Calculated properties

| Crystal | Space group | Theory | Volume per atom [Å³/atom] | observed |
|---|---|---|---|---|
| C18H24FeN14O6 | R-3 | r²SCAN+rVV10 | 9.3 | - |
| BeLi2Br4 | I-42m | r²SCAN+rVV10 | 25.7 | - |
| MnFrHP3O10 | C2 | r²SCAN+U | 14.8 | - |
| Mg8Ni2Ir | C2/m | r²SCAN | 17.1 | - |
| La4SnAsS2 | P2/m | r²SCAN+rVV10 | 28.9 | - |
| Mg7Cu17O24 | Pmm2 | r²SCAN+U | 9.9 | - |
| KU(BO3)2 | R-3 | r²SCAN+U | 14.0 | - |
| Co12V2P7 | P-6 | r²SCAN | 11.1 | - |
| GaGdF6 | R-3 | r²SCAN | 15.2 | - |
| C8H10O4 | P-1 | r²SCAN+rVV10 | 8.8 | volume = 8.81 Å³/atom (100 K, diffraction) |
| La4SiAs2Se | P2/m | r²SCAN+rVV10 | 29.4 | - |
| CaLa5In6 | Cmmm | r²SCAN | 30.6 | - |
| MnCr8 | I4/mmm | r²SCAN | 13.1 | - |
| Ru3WV2 | P4/mmm | r²SCAN | 13.8 | - |
| V3Ti3Ge5 | C2/m | r²SCAN | 14.8 | - |
| SrScZn17 | R3m | r²SCAN | 15.7 | - |
| La3PdN | P2/m | r²SCAN+rVV10 | 24.8 | - |
| PuSrI4 | C2/m | r²SCAN+rVV10 | 43.9 | - |
| AuAgF5 | C2/c | r²SCAN+rVV10 | 13.3 | - |
| SeBr2 | Fd-3m | r²SCAN+rVV10 | 70.0 | - |
| Ru3CrNb4 | P4/mmm | r²SCAN | 15.5 | - |
| V2Pu3N6 | I4/mmm | r²SCAN | 12.5 | - |
| Ca2HfPt7P3 | I-4m2 | r²SCAN | 17.2 | - |
| Np3PaK4O12 | R-3 | r²SCAN+U | 16.1 | - |
| WY2O6 | P212121 | r²SCAN | 13.0 | volume = 13.01 Å³/atom (diffraction) |
| BaCa2Y | P4/mmm | r²SCAN | 44.7 | - |
| Ir5NbHf6 | Cmmm | r²SCAN | 17.6 | - |
| Li4PN3 | Cc | r²SCAN | 10.1 | - |
| Rb3Tm(BO3)2 | P-3m1 | r²SCAN | 15.7 | - |
| LiAt·H2O | Pmma | r²SCAN+rVV10 | 16.3 | - |
| Pt7Li | Fm-3m | r²SCAN | 14.8 | volume = 14.41 Å³/atom (diffraction) |
| La4Ir3 | I-43d | r²SCAN | 25.9 | - |